| Formula | Space group | Case | experimental value | Theory | Remark | Result |
|---|---|---|---|---|---|---|
| (001) Y<sub>4</sub>Cu<sub>2</sub>AuSb<sub>8</sub> surface | P-4m2 | - | - | RPBE | - | DFT-RPBE adsorption energy E<sub>ads</sub> of H 0.33 eV; *OH adsorption energy ΔE from RPBE -0.84 eV; RPBE adsorption energy of H relative to that of OH 1.17 eV |
| silver bismuth tungstate (AgBiW<sub>2</sub>O<sub>8</sub>) | C2/m | nitrogen substitutional on oxygen (N<sub>O</sub>) | - | the study of a defect (r2SCAN, against HSE06's band edges, with one trapped carrier's self-interaction removed) | - | ΔE<sub>f</sub> of the defect at midgap under optimal growth conditions for its formation 3.87 eV |
| Mg<sub>2</sub>Ga<sub>2</sub>Se<sub>3</sub>S<sub>2</sub> | P-3m1 | scheme: MBD-FI, parts: layers | - | HSE06 without dispersion (on r2SCAN+rVV10's structures) | - | E<sub>exf</sub> (HSE06, no dispersion) -1.6 meV/Å² |
| PbZn<sub>15</sub>Si<sub>8</sub>O<sub>32</sub> | P1 | - | - | r2SCANh | - | magnetization M 0.00 Bohr magnetons per atom |
| KScSe<sub>2</sub> | R-3m | - | - | r2SCAN+rVV10 | - | formation enthalpy -1.89 eV atom⁻¹ |
| CoAl3 | C2/m | interstitial F | - | DFT-r2SCAN | - | binding energy of an extra fluorine atom to the host lattice 2.58 eV; volume occupied by a single inserted F atom 6.5 Å³; change in total magnetic moment of the cell on adding one F atom 0.00 μ_B |
| lithium nickel phosphate (LiNiPO<sub>4</sub>) | Pnma | (010) surface plane | - | HSE06, as a correction to r2SCAN+rVV10 | about 0.8 eV less on a face of like energy | ionisation energy calculated with HSE06 7.58 eV; depth of the HSE06 conduction band edge below the vacuum level at the most stable surface 2.00 eV |
| OsGa<sub>3</sub> | P4<sub>2</sub>/mnm | no spin | OsGa3 (P42/mnm): formation enthalpy = -0.284 eV/atom (298 K, direct synthesis calorimetry) | DFT-r2SCAN | - | formation enthalpy -0.29 eV atom⁻¹ |
| Bi<sub>6</sub>VO<sub>12</sub> | R-3 | - | - | DFT-r2SCAN | - | D<sub>calc</sub> 8.90 g/cm3; energy relative to competing phases 103 meV atom⁻¹; cohesive energy of the solid 4.19 eV atom⁻¹; density of states at the Fermi level 0.43 per eV per atom |
| Ta<sub>18</sub>HgGe<sub>11</sub> | C2 | - | - | DFT-r2SCAN | - | shear modulus G 92 GPa; E 240 GPa |
| BaPd<sub>2</sub>Se<sub>4</sub> | P2<sub>1</sub>/m | - | - | DFT-r2SCAN | - | D<sub>calc</sub> 6.15 g/cm3; energy relative to competing phases -7 meV atom⁻¹; cohesive energy of the solid 3.85 eV atom⁻¹ |
| Na<sub>2</sub>CdSiO<sub>4</sub> | I-42m | - | - | DFT-HSE06 | - | calculated electronic band gap 3.72 eV |
| KInO<sub>2</sub> | R-3m | - | - | r2SCAN for the defects, against the other code's G0W0 band edges | - | p-type limit of E<sub>F</sub> − E<sub>V</sub>(G0W0) 1.07 eV; n-type doping limit below the G0W0 CBM -0.50 eV |
| (104) HfNi<sub>2</sub>Si<sub>2</sub> surface | I4/mmm | no spin | - | DFT-r2SCAN | - | specific surface energy 1.97 J m-2 |
| cesium aluminate (CsAlO<sub>2</sub>) | Fd-3m | - | - | r2SCAN+rVV10 | - | calculated lowest direct bandgap 5.40 eV |
| (001) HfWRe surface | Imma | - | - | DFT-r2SCAN | - | WF 4.05 eV |
| Y<sub>2</sub>SnTe | I4<sub>1</sub>/amd | - | - | r2SCAN+rVV10 | - | mean atomic volume 29.6 Å3/atom |
| (100) CuZnAuSiTeSe<sub>2</sub>S surface | P2<sub>1</sub> | - | - | RPBE | - | DFT-RPBE adsorption energy E<sub>ads</sub> of H 0.96 eV |
| ordered GeTe<sub>0.125</sub>Se<sub>0.875</sub> | P-1 | - | - | r2SCAN+D4 | - | bulk modulus B 25 GPa |
| Ba<sub>3</sub>ZnO<sub>4</sub> | I4/mcm | - | - | r2SCAN+rVV10 | - | mean atomic volume 18.4 Å3/atom |
| Ta<sub>4</sub>GeB | P4/mcc | - | - | r2SCAN+rVV10 | - | mean atomic volume 15.0 Å3/atom |
| Ga<sub>2</sub>HfO<sub>5</sub> | Cmcm | - | - | DFT-HSE06 | - | calculated lowest direct bandgap 5.28 eV |
| BiScTe<sub>3</sub> | R3m | - | - | DFT-HSE06 | - | mean atomic volume 33.0 Å3/atom |
| Ta<sub>3</sub>Ni<sub>7</sub> | P-1 | - | - | DFT-r2SCAN | - | magnetization M 0.00 Bohr magnetons per atom |